hexagonal LuSi2 by DFT-PBE -> calculated E_gap 0.00 eV
SO6I2 [C2/c] by HSE06@PBE -> calculated E_gap 2.99 eV
Mg2SrN2 [P-3m1] by DFT (LDA) -> calculated E_gap 1.69 eV
ordered Hf0.5Ti0.5O2 [I-4m2] by HSEsol -> calculated E_gap 3.80 eV [experiment: Hf0.5Ti0.5O2 (orthorhombic, Pbcn): optical gap = 3.42 eV (film, annealed, indirect allowed transition, XPS Hf:Ti 0.38:0.62, optical absorption)]
CdTeMoO6 [P-421m] by PBE+D3(BJ) -> calculated E_gap 3.06 eV [experiment: band gap = 3.59 eV (tetragonal)]
ordered WS0.5Se1.5 [P2/m], two-dimensional structure, number of layers: 1 by HSE06@PBE -> calculated E_gap 2.18 eV
monoclinic NbYO4, (010) face, 10.9 Å thick film by HSE06@PBE -> calculated E_gap 5.44 eV [experiment: bulk NbYO4 (C2/c): band gap = 4.4 eV (transmittance)]
BAl2N3 [Cm] by DFT (LDA) -> calculated E_gap 4.39 eV
CoNi3Si8 [Pm-3m] by DFT-PBE -> calculated E_gap 0.00 eV
Li2O [Fm-3m] by PBE+D3(BJ) -> calculated E_gap 5.08 eV [experiment: optical gap = 6.6 eV (optical absorption)]
SiC [R3m], (11-20) face, 7.7 Å thick film by DFT-r2SCAN -> calculated E_gap 0.00 eV [experiment: bulk SiC (3C): band gap = 2.3 eV (indirect; same value listed for 0 K and room temperature)]
YCd4SbS2O2 [P4/mmm] by DFT-PBE -> calculated E_gap 0.00 eV
WMoS3Se [Cm], sheet, 1 layer by DFT-r2SCAN -> calculated E_gap 1.89 eV
SiO2, thin (0001)-oriented layer, thickness ~7 Å, Se replacing the outermost O atoms by HSE06@PBE -> calculated E_gap 3.53 eV
PdRu3 [Pm-3m], (111) surface, 4.4 Å film by DFT-PBE -> calculated E_gap 0.00 eV
InGaAsBi [R3m] by HSEsol -> calculated E_gap 0.00 eV
ZrSi2GeO8 [P2/m] by GW (G0W0 from PBEsol) -> calculated E_gap 3.46 eV
TaYO4 [P21/c] by DFT-PBE -> calculated E_gap 2.65 eV [experiment: TaYO4 (phase not stated): optical gap = 5.2 eV (luminescence excitation spectrum)]
Nb2TaN3 [R32], (10-10) face, 4.4 Å thick film by DFT-HSE06 -> calculated E_gap 0.00 eV
CuNi [Pm-3m], (110) face, 6.0 Å thick film by DFT-PBE -> calculated E_gap 0.00 eV
SnGe2SiO8 [Pmmn] by DFT-r2SCAN -> calculated E_gap 2.57 eV
SnGe3O8 [P2] by DFT-PBEsol -> calculated E_gap 1.62 eV
SnTiO4 [P21/c] by DFT (LDA) -> calculated E_gap 1.75 eV
rhombohedral Al4C3, (11-20) face, 8.4 Å thick film by DFT-HSE06 -> calculated E_gap 1.66 eV [experiment: bulk Al4C3 (R-3m): band gap = 2.3 eV (single crystal, optical absorption)]